Simulation summary

Sc2Cu4SiGeC2 (space group Amm2) | DFT-LDA | DOS near EF (about ±0.2 eV) 0.416 states/eV per atom
Y3Zn2Ga (space group P-3m1), +2.4% biaxial strain in the (0001) plane | r²SCAN+SOC | DOS near EF (about ±0.2 eV) 0.741 states/eV per atom | strain energy per atom 12.46 meV atom⁻¹ | mean in-plane stress σ∥ (positive = tensile) 3.500 GPa
Ti2V2C3 (space group R3m), at 3 GPa | r2SCAN meta-GGA (remark: doubtful: the average over energy may be far from the value at the Fermi level itself, and can even change the other way) | DOS near EF (about ±0.2 eV) 0.422 states/eV per atom
YScSe (space group P4/nmm) | GGA-PBEsol | DOS near EF (about ±0.2 eV) 0.796 states/eV per atom | isotropic shear modulus μ (Hill approximation) 48.77 GPa | E_Hill 121.7 GPa | C11 126.5 GPa | C12 73.36 GPa | C13 43.80 GPa
HfMn2As2 (space group I4/mmm), same cell size and shape as HfMn2P2 | HSE06 hybrid DFT | DOS near EF (about ±0.2 eV) 0.383 states/eV per atom | isotropic shear modulus μ (Hill approximation) 100.5 GPa | E_Hill 274.3 GPa | C11 465.6 GPa | C12 257.8 GPa | C13 273.5 GPa
Cu2GeTe3 (space group Immm) | r2SCAN meta-GGA | DOS near EF (about ±0.2 eV) 0.480 states/eV per atom
Nb5Sn (space group Cmmm) | optB88-vdW | DOS near EF (about ±0.2 eV) 0.899 states/eV per atom
SrLaPt2P2 (space group P-3m1), biaxially strained by +2% in the (0001) plane, cell otherwise fixed | HSE06 hybrid DFT | DOS near EF (about ±0.2 eV) 0.157 states/eV per atom
Ga3Al2N4Sb (space group Cm) | GAM | DOS near EF (about ±0.2 eV) 0.157 states/eV per atom
MgTaRh2 (space group P4/mmm) | r2SCAN meta-GGA (remark: doubtful: it relaxed to a cell whose proportions differ from the given one's by over 8%) | DOS near EF (about ±0.2 eV) 0.739 states/eV per atom | mean Fermi velocity ⟨vF⟩ 3.474 10⁵ m/s
Fe3N (space group P-6m2) | HSE06 hybrid DFT | DOS near EF (about ±0.2 eV) 0.329 states/eV per atom | spin polarisation in the vicinity of the Fermi level -66.37 % | maximum local spin moment 3.051 μB [expt.: Fe3N (P6322): ordered moment = 2.2 μB (powder, for Fe, 4.2 K, time-of-flight neutron diffraction)]
YHf2Al4 (space group I4/mmm), -1.6% equibiaxial strain in (001) | DFT-LDA | DOS near EF (about ±0.2 eV) 0.809 states/eV per atom
CoNi3Ag4 (space group R3m) | r2SCAN meta-GGA | DOS near EF (about ±0.2 eV) 0.668 states/eV per atom | spin polarisation in the vicinity of the Fermi level -58.03 % | maximum local spin moment 2.049 μB
L21 Co2FeAl, +0.8% equibiaxial strain in (110) | GGA-PBEsol | DOS near EF (about ±0.2 eV) 0.280 states/eV per atom | mean Fermi velocity ⟨vF⟩ 6.054 10⁵ m/s | spin polarisation in the vicinity of the Fermi level 52.55 % | maximum local spin moment 2.701 μB | spin-orbit-induced magnetic anisotropy energy (positive for an easy axis) -0.006 meV atom⁻¹ | magnetocrystalline anisotropy energy per unit volume (positive values favor an easy axis) -0.085 MJ/m³ [expt.: CoFe0.5Al0.5 (Pm-3m): ordered moment = 2.68 μB (film, 10 nm, for Fe, 300 K, XMCD sum rules)]
ZnPbTi4N2 (space group P-6m2), -0.8% biaxial strain in the (0001) plane | r²SCAN-L | DOS near EF (about ±0.2 eV) 0.588 states/eV per atom
CuAlO2 (space group I-42d) | DFT-LDA | DOS near EF (about ±0.2 eV) 0.389 states/eV per atom
LaCoC2 (space group P4/nmm), on the lattice of ScCoC2 | GGA-PBEsol | DOS near EF (about ±0.2 eV) 0.372 states/eV per atom
CaYZn2Ga4 (space group Amm2) | r2SCAN meta-GGA | DOS near EF (about ±0.2 eV) 0.324 states/eV per atom
Ir8Si (space group I4/mmm), on the lattice of Ni8Si | MN15-L | DOS near EF (about ±0.2 eV) 0.718 states/eV per atom
Ca2Ir3Sn (space group R-3m) | HSE06 hybrid DFT | DOS near EF (about ±0.2 eV) 0.484 states/eV per atom
Pd2CuSn4 (space group R-3m) | r2SCAN meta-GGA | DOS near EF (about ±0.2 eV) 0.351 states/eV per atom
Ir2Ni3 (space group I4/mmm) | GGA-PBEsol (remark: doubtful) | DOS near EF (about ±0.2 eV) 1.570 states/eV per atom
Y2RePt3Si4 (space group P-4m2) | r2SCAN meta-GGA | DOS near EF (about ±0.2 eV) 0.331 states/eV per atom
YB2C (space group Pmma) | GGA-PBEsol | DOS near EF (about ±0.2 eV) 0.243 states/eV per atom
CuMoFe2Pt4 (space group P4/mmm), -0.75% equibiaxial strain in (001) | HSE06 hybrid DFT | DOS near EF (about ±0.2 eV) 0.376 states/eV per atom | spin polarisation in the vicinity of the Fermi level -17.90 % | maximum local spin moment 3.530 μB | strain energy per atom 2.078 meV atom⁻¹ | mean in-plane stress σ∥ (positive = tensile) -3.131 GPa
YAgSn (space group P63mc), +3.6% equibiaxial strain in (0001) | r2SCAN meta-GGA | DOS near EF (about ±0.2 eV) 0.153 states/eV per atom | strain energy per atom 33.03 meV atom⁻¹ | mean in-plane stress σ∥ (positive = tensile) 5.792 GPa
Ca (space group I4/mmm) | GGA-PBEsol | DOS near EF (about ±0.2 eV) 1.482 states/eV per atom | mean Fermi velocity ⟨vF⟩ 2.980 10⁵ m/s | C11 15.99 GPa | C12 20.03 GPa | C13 15.50 GPa | C33 22.42 GPa
TaVSSe3 (space group P3m1) | r²SCAN+SOC | DOS near EF (about ±0.2 eV) 0.546 states/eV per atom | maximum local spin moment 1.366 μB | max. abs. orbital moment on a single atom 0.033 μB
Bi2RuTiO6 (space group C2/m), at 16 gigapascals | r2SCAN meta-GGA | DOS near EF (about ±0.2 eV) 0.296 states/eV per atom
In4NSb3 (space group R3m) | r2SCAN meta-GGA | DOS near EF (about ±0.2 eV) 0.154 states/eV per atom
Co4Ni (space group Immm), biaxially strained by +2% in the (100) plane, cell otherwise fixed | vdW-DF-cx | DOS near EF (about ±0.2 eV) 1.145 states/eV per atom | spin polarisation in the vicinity of the Fermi level -72.84 % | maximum local spin moment 1.623 μB
RuCo3Ni (space group R3m) | GGA-PBEsol | DOS near EF (about ±0.2 eV) 1.277 states/eV per atom | spin polarisation in the vicinity of the Fermi level -36.82 % | maximum local spin moment 1.658 μB